{"formula": "ilmenite-type CuVO3", "sg": "R-3", "case": "+3% uniaxial strain along [0001]", "xc": "r²SCANh", "calculated lowest direct bandgap [eV]": 1.336}
{"formula": "ZnInGaSe3Te", "sg": "P1", "case": "[100] axis strained uniaxially by -2.4%", "xc": "PET-OMAD-S (machine-learned potential)", "strain energy [meV per atom]": 1.583, "uniaxial normal stress (compression negative) [GPa]": -0.764}
{"formula": "WOs2Ni", "sg": "P4/mmm", "xc": "r²SCAN-L", "mean atomic volume [Å3/atom]": 13.8}
{"formula": "ordered W0.5Mo0.5PSb", "sg": "Cm", "case": "+2.4% equibiaxial strain in (001), other strain components zero", "xc": "DFT-PBEsol", "average DOS within approximately ±0.2 eV of the Fermi level [states/eV per atom]": 0.252, "strain energy [meV per atom]": 21.75, "mean in-plane stress σ∥ (positive = tensile) [GPa]": 7.909}
{"formula": "Sr2As2O2S3", "sg": "C2/m", "xc": "MACE-MPA-0 (machine-learned potential)", "heat of formation [eV/atom]": -1.49}
{"formula": "BaSrRhGe", "sg": "R3m", "case": "biaxially strained by -3% in the (0001) plane", "xc": "DFT-PBEsol", "calculated band-gap energy [eV]": 0.00}
{"formula": "MgMoSe4", "sg": "P2/c", "xc": "DFT (r2SCAN)", "average DOS within approximately ±0.4 eV of the Fermi level [states/eV per atom]": 0.360}
{"formula": "CsCl-type FeAl", "case": "shear strain of +4.5% between the [001] and [110] directions", "xc": "DFT (r2SCAN)", "average DOS within approximately ±0.2 eV of the Fermi level [states/eV per atom]": 0.886, "Fermi-surface average of vF [10⁵ m/s]": 2.891, "spin polarization near the Fermi level [%]": -80.93, "maximum atom-resolved spin moment [μB]": 0.921, "strain energy [meV per atom]": 6.035, "shear stress [GPa]": 4.270, "observed": "unstrained FeAl (Pm-3m): ordered moment = 0 μB (for Fe)"}
{"formula": "Gd2AgZn", "sg": "P4/mmm", "case": "biaxially strained by +1% in the (001) plane", "xc": "SevenNet-0 (machine-learned potential)", "strain energy [meV per atom]": 0.870, "mean in-plane stress σ∥ (positive = tensile) [GPa]": 0.579}
{"formula": "HfMnCoPt", "sg": "Pmmm", "case": "at the lattice parameters of VMnCoPt", "xc": "PBEsol+SOC", "net magnetic moment μ [μ_B/atom]": 0.45}
{"formula": "Mg2Pb2Zn3S7", "sg": "Cm", "case": "at the lattice parameters of Mg2Cd2Zn3S7", "xc": "DFT-PBEsol", "orientationally averaged effective hole mass (harmonic average) [m_0]": 0.944}
{"formula": "SrLa2HfO6", "sg": "R-3", "xc": "HSE06+BSE", "remark": "doubtful", "binding energy of the lowest Q = 0 exciton [eV]": 0.656, "photon energy of the first optically allowed exciton resonance [eV]": 5.160, "refractive index at λ = 589 nm from the Bethe–Salpeter equation": 2.126}
{"formula": "HfTeHI", "sg": "R3m", "xc": "SOGGA11", "orientationally averaged effective hole mass (harmonic average) [m_0]": 0.625}
{"formula": "LiScNiSi", "sg": "F-43m", "xc": "B3LYP", "longitudinal sound velocity vl (polycrystalline) [km/s]": 6.885, "transverse wave speed cT in a polycrystalline solid [km/s]": 4.055, "θD^el [K]": 562.7}
{"formula": "CaSnTi2O6", "sg": "P4mm", "xc": "optB88-vdW", "mean atomic volume [Å3/atom]": 12.6}
{"formula": "CdSnBi2", "sg": "Fm-3m", "case": "pressurized to 1.5 GPa", "xc": "hybrid DFT (HSE06)", "calculated band-gap energy [eV]": 0.00}
{"formula": "Co2MnAl4", "sg": "I4mm", "xc": "DFT-PBEsol", "remark": "not the ground state; doubtful; without LO-TO splitting", "ω_max(Γ) [cm^-1]": 393}
{"formula": "K2Zr2O5", "sg": "C2/m", "xc": "HSE06+BSE", "binding energy of the lowest Q = 0 exciton [eV]": 1.055, "589 nm reflectivity [%]": 8.615, "index of refraction n for 589 nm light": 1.831}
{"formula": "ordered In0.5Al0.5P", "sg": "P-4m2", "case": "uniaxially strained by +3% along [001], zero transverse strain", "xc": "DFT-PBEsol", "nearest-neighbor distance averaged over all atoms [Å]": 2.445, "minimum distance from P to its nearest neighbors [Å]": 2.408, "longest P bond length in the first coordination shell [Å]": 2.553}
{"formula": "BaMgF4", "sg": "Cmcm", "xc": "SCAN0", "calculated band-gap energy [eV]": 10.46, "observed": "BaMgF4 (Cmc21): optical gap = 9.5 eV (absorption onset from transmission and excitation spectra)"}
{"formula": "Ba2SBr2", "sg": "R-3m", "xc": "DFT (LDA)", "Voigt–Reuss–Hill shear modulus [GPa]": 14.36, "Hill-averaged Young's modulus [GPa]": 37.94, "c11 [GPa]": 61.35, "c12 [GPa]": 25.09, "c13 [GPa]": 28.40}
{"formula": "Ba3N2", "sg": "P-3m1", "xc": "DFT-PBEsol", "heat of formation [eV/atom]": -0.49, "observed": "Ba3N2 (phase not stated): formation enthalpy = -90.7 kcal/mol (298 K)"}
{"formula": "Fe4CoSn4", "sg": "I4/m", "xc": "DFT (r2SCAN)", "net magnetic moment μ [μ_B/atom]": 1.30}
{"formula": "NiPbH6", "sg": "R-3m", "xc": "revPBE0", "calculated lowest direct bandgap [eV]": 3.936}
{"formula": "Mg2RuH6", "sg": "Fm-3m", "case": "[111] axis strained uniaxially by -1%", "xc": "hybrid DFT (HSE06)", "cell parameter a [Å]": 6.565, "density [g/cm^3]": 3.656, "nearest-neighbor distance averaged over all atoms [Å]": 1.811, "minimum distance from Ru to its nearest neighbors [Å]": 1.667, "longest Ru bond length in the first coordination shell [Å]": 1.667, "average lateral strain [%]": 0.229}
{"formula": "Sn3Ge2Si7", "sg": "Cm", "case": "[001] axis strained uniaxially by +2.4%", "xc": "DFT-PBEsol", "mean atomic volume [Å3/atom]": 23.7}
{"formula": "ordered Sn0.5Ge0.5O2", "sg": "I-4", "xc": "MACE-MPA-0 (machine-learned potential)", "c44 [GPa]": 17.15, "ν (Hill average)": 0.249, "longitudinal sound velocity vl (polycrystalline) [km/s]": 3.595, "transverse wave speed cT in a polycrystalline solid [km/s]": 2.078, "θD^el [K]": 253.4}
{"formula": "Pb2GeCl6", "sg": "R-3m", "xc": "rVV10", "effective mass of electrons [m_0]": 0.72}
{"formula": "ZrTaSi", "sg": "P-62m", "xc": "hybrid DFT (HSE06)", "average DOS within approximately ±0.2 eV of the Fermi level [states/eV per atom]": 0.772}
{"formula": "TiSe2", "sg": "R-3m", "case": "biaxially strained by +0.8% in the (0001) plane", "xc": "DFT (LDA)", "calculated band-gap energy [eV]": 0.00, "observed": "unstrained TiSe2 (1T, normal state (1x1x1), P-3m1): band gap = 0.08 eV (300 K, ARPES)"}
{"formula": "SrMg2Au2Al2", "sg": "R-3m", "xc": "PET-OMat-S (machine-learned potential)", "bulk modulus K [GPa]": 51}
{"formula": "Co2NiAg", "sg": "P21/m", "xc": "HSE12s", "remark": "doubtful: the run may have ended in a false, metastable or unconverged electronic or spin state", "average DOS within approximately ±0.2 eV of the Fermi level [states/eV per atom]": 0.241, "spin polarization near the Fermi level [%]": -5.98, "maximum atom-resolved spin moment [μB]": 2.344}